First-principles data

Within LDA, Pd2PtSe6 (space group R-3) is found to have a D(E) averaged from about 0.4 eV below to about 0.4 eV above E_F of 0.383 states/eV per atom. Within r2SCAN, ScBN2 (space group R3m, no. 160) (remark: without LO-TO splitting) is found to have a top zone-centre optical mode of 1123 1/cm. Within r2SCAN+SOC, LaCuTe (space group P4/nmm, no. 129) (in the unit cell of LaAuTe) is found to have a D(E) averaged from about 0.2 eV below to about 0.2 eV above E_F of 0.136 states/eV per atom. Within r2SCAN, MgAuSb (space group F-43m) is found to have a mean atomic volume of 22.7 Å³ per atom. Within LDA, TaInO2 (space group R-3m, no. 166) is found to have a mean atomic volume of 13.8 Å³ per atom. Within PBEsol+SOC, Nb2FeMn (space group Fm-3m, no. 225) is found to have a D(E) averaged from about 0.2 eV below to about 0.2 eV above E_F of 0.829 states/eV per atom, a maximum local spin moment of 1.133 μB and a maximum magnitude of the site-projected orbital moment of 0.031 μB. Ti2Al3 (space group C2/m, no. 12) was studied in HISS, where its mean atomic volume equals 15.9 Å³ per atom. Al6P5As (space group P3m1, no. 156) (under 0.5 GPa pressure) was studied in PBEsol (remark: without LO-TO splitting), where its top zone-centre optical mode equals 475 1/cm. Within BLYP, RuCu2Al3 (space group P-3m1, no. 164) is found to have a mean atomic volume of 13.9 Å³ per atom. Hf2Ge (space group I4/mcm, no. 140) was studied in HISS+SOC, where its D(E) averaged from about 0.2 eV below to about 0.2 eV above E_F equals 0.319 states/eV per atom. BaSr2CaO4 (space group P4/mmm, no. 123) was studied in r2SCAN, where its mean atomic volume equals 17.6 Å³ per atom. Within rev-vdW-DF2, PtCl3I (space group C2/m, no. 12) is found to have an enthalpy of formation of -0.57 eV atom⁻¹. Within PET-OMAD-S (machine-learned potential), SrLaPt2P2 (space group P-3m1, no. 164) is found to have an enthalpy of formation of -1.28 eV atom⁻¹. Within MACE-MPA-0 (machine-learned potential), Gd3TiO (space group P-4m2, no. 115) is found to have a G_VRH of 35.89 GPa, a modulus of elasticity (Hill average) of 92.22 GPa, a highest phonon frequency at q = 0 for the cell used in the calculation of 380.6 1/cm, a VRH Poisson's ratio of 0.285, a polycrystalline longitudinal sound velocity of 3.890 km/s and a transverse wave speed c_T in a polycrystalline solid of 2.134 km/s. Pt2Mo-type VNi2 (+1% uniaxial deformation along [001]) was studied in HSE06, where its lowest q = 0 optical phonon frequency ν_opt (minus sign if imaginary) equals 185.9 1/cm. Ag4LiI5 (space group R-3m) was studied in MACE-MPA-0 (machine-learned potential) (remark: without LO-TO splitting), where its top zone-centre optical mode equals 209 1/cm. Within r2SCAN, TaMoIr10 (space group C2/m, no. 12) is found to have a lowest q = 0 optical phonon frequency ν_opt (minus sign if imaginary) of 95.58 1/cm. Within LDA, CsRbLi4Bi2 (space group Pmm2, no. 25) is found to have an enthalpy of formation of -0.58 eV atom⁻¹. Al5As3O3 (space group Pmm2, no. 25) was studied in SevenNet-0 (machine-learned potential), where its bulk elastic modulus equals 51 GPa. Within HLE16, SrAcAlO4 (space group I4mm, no. 107) (remark: doubtful) is found to have a hole effective mass m_h* harmonically averaged over directions of 1.835 m₀. BaHBrCl (space group Pm) was studied in sX-LDA, where its calculated E_g^dir equals 5.742 eV. Within HSE06, Ta2VPd9 (space group P-3m1) is found to have an enthalpy of formation of -0.54 eV atom⁻¹. Within HSE06, In4NPSbAs (space group I-4, no. 82) (remark: doubtful: the gap is so narrow that the bands may be inverted) is found to have a hole effective mass m_h* harmonically averaged over directions of 0.063 m₀. NbIrPb (space group F-43m, no. 216) was studied in r2SCAN, where its enthalpy of formation equals -0.29 eV atom⁻¹. HgGa4Sb4Te (space group R3m, no. 160) was studied in r2SCAN (remark: without LO-TO splitting), where its top zone-centre optical mode equals 222 1/cm. Within LDA, ramsdellite-type TiO2 (under 20 GPa pressure) is found to have a calculated bandgap of 1.84 eV. When TiO2 (phase not stated) at ambient pressure is measured, the band gap is 3.2 eV (bulk). Ba2AuO2Cl (space group R-3m, no. 166) (under biaxial strain of +2% in the (11-20) plane, other dimensions fixed) was studied in r2SCAN, where its calculated bandgap equals 2.63 eV. Within rev-vdW-DF2, orthorhombic SiS2 (space group Ibam) (-1.5% uniaxial strain along [100]) (remark: without LO-TO splitting) is found to have a top zone-centre optical mode of 600 1/cm. Measurements on unstrained SiS2 (bulk chain structure of edge-sharing tetrahedra, Ibam) find a highest zone-centre phonon of 630 cm⁻¹ (Raman). Within HISS+SOC, Ta4TiW5 (space group P4/mmm) is found to have a D(E) averaged from about 0.2 eV below to about 0.2 eV above E_F of 0.787 states/eV per atom. TiPtGe (space group P63/mmc) was studied in r2SCAN, where its Drude plasma energy ħω_p averaged over directions equals 4.967 eV, its in-plane Drude plasma frequency equals 3.431 eV, its unscreened plasma frequency along c equals 7.104 eV, its direction-averaged ρλ equals 9.008 10⁻¹⁶ Ω m², its ab-plane ρ × λ equals 24.34 10⁻¹⁶ Ω m² and its c-axis resistivity–mean free path product equals 3.986 10⁻¹⁶ Ω m². BiIn (space group P4/mmm, no. 123) was studied in r2SCAN, where its calculated bandgap equals 0.00 eV. YNi2GeAs (space group I4mm, no. 107) was studied in PBEsol, where its c33 equals 207.5 GPa, its c44 equals 67.56 GPa, its VRH Poisson's ratio equals 0.309, its polycrystalline longitudinal sound velocity equals 5.273 km/s, its transverse wave speed c_T in a polycrystalline solid equals 2.772 km/s and its Debye temperature Θ_D from the average sound velocity equals 369.9 K.